ordered Sn₀.₅Ge₀.₂₅Si₀.₂₅ (space group P4̄m2, #115), +2.4% biaxial strain in the (001) plane by GGA-PBEsol -> cell volume per atom 28.5 Å³/atom
ordered Mg₀.₅Zn₀.₅Se (space group P3m1, #156) by PET-MAD-S 1.6+D3(BJ) (machine-learned potential) -> cell volume per atom 24.1 Å³/atom
intermetallic Be₅Pt (space group F4̄3m, #216) by PET-OMAD-S (machine-learned potential) -> compression modulus 166 GPa
intermetallic TiTaCu₂ (space group P4/mmm, #123) by GGA-PBE (remark: doubtful: it includes the strain energy of another functional's geometry) -> E_f 0.08 eV per atom
Pb2SnS2Se (space group I4/mmm) by PET-OMat-S (machine-learned potential) -> compression modulus 49 GPa
cubic ReO3 (space group Pm-3m), -2.4% biaxial strain in the (001) plane by GGA-PBEsol (remark: doubtful) -> DOS within ~0.2 eV of E_F 0.203 states/eV per atom
PbF2 (space group Fm-3m) by TASK -> computed lowest direct band-gap energy E_dir 6.437 eV [measured: band gap 5.0 eV (CaF2 type, approximate)]
intermetallic RuIrAlCu (space group P3m1, #156) by GGA-PBEsol -> lowest zone-center optical phonon frequency (negative if imaginary) 94.70 1/cm, basal-plane resistivity due to electron-phonon scattering at 300 K 25.66 μΩ-cm, phonon-limited resistivity along the c axis at 300 K 19.40 μΩ-cm, total EPC strength λ 0.392, mean free path of electrons at 300 K 4.936 nm
Hf3NbC4 (space group Pm-3m) by GGA-PBEsol -> E_f -0.94 eV per atom
ZrWAlC (zirconium tungsten aluminum carbide) (space group P6̄m2, #187) by revPBE -> DOS within ~0.2 eV of E_F 0.563 states/eV per atom
Ga₂AlN₃ (gallium aluminum nitride) (space group I4̄m2, #119), on the lattice of In2AlN3 by HSE06@PBE -> computed lowest direct band-gap energy E_dir 2.093 eV [measured: Ga2AlN3 (alloy, P63mc): band gap 4.09 eV (film, photoluminescence peak)]
intermetallic TiRhIrAl (space group P4mm, #99), on the lattice of TiRhCoAl by r²SCAN -> (ρλ)_ab 7.616 10⁻¹⁶ Ω m², c-axis resistivity scaling figure of merit (ρ_0λ) 30.65 10⁻¹⁶ Ω m²
ordered Na₁.₇₅Li₀.₂₅O (space group P4̄3m, #215) by GGA-PBEsol (remark: doubtful: the cell and its end members may not have kept one structure) -> excess enthalpy over a mechanical mixture of Fm3̄m Li₂O and Fm3̄m Na₂O 44.37 meV per atom
L12 TiPt3 (space group Pm-3m) by GGA-PBE -> cell volume per atom 15.4 Å³/atom [measured: volume 14.80 Å³/atom (diffraction)]
cubic BAs (space group F4̄3m, #216), at 3 GPa by GGA-PBEsol -> a-axis length 4.748 Å, mass density 5.319 g/cc, mean distance to the closest neighbouring atom 2.056 Å, shortest center-to-vertex distance in the As coordination polyhedron 2.056 Å, maximum distance from As to its first-shell neighbors 2.056 Å, relative volume change -2.017 % [measured: BAs (F-43m) at ambient pressure: a = 4.777 Å, density 5.22 g/cm³]
L1₁-ordered CuPt by LDA -> c-axis resistivity scaling figure of merit (ρ_0λ) 14.23 10⁻¹⁶ Ω m²